First-principles data

crystal, space group, theory, result, expt.
HfN7Nb4Ta2, "Cm, monoclinic", GGA-PBE, V/N 11.0 A^3/atom, -
fcc Ni, -, GGA-PBE, mean density of states in a window of roughly ±0.2 eV centred on EF 1.681 states/eV per atom; mean Fermi speed 2.832 10⁵ m/s; spin polarization near the Fermi level -79.28 %; largest atomic spin magnetic moment 0.692 μ_B, "ordered moment 0.62 μB (for Ni, neutron scattering)"